cubic CoMnNi2(110) surface in F-43m, 5.9 Å film by PBEsol → spin polarization near the Fermi level -48.60 %, maximum spin magnetic moment on a single atom 3.388 μ_B
6R-lead iodide in R-3m, 2D sheet, 2 layers by r2SCAN+D3(BJ) → E_vac − E_CBM 3.65 eV
hexagonal InNiTh(10-10) surface in P-62m, 18.8 Å film by PBEsol → surface energy 1.57 J/m2
Pd in Fm-3m, neutral Pd vacancy, 27-atom cell, from the pure elements by EAM (force field) → formation energy E_f 1.61 eV; vs expt.: Pd (Fm-3m): vacancy formation energy 1.85 eV (by positron annihilation)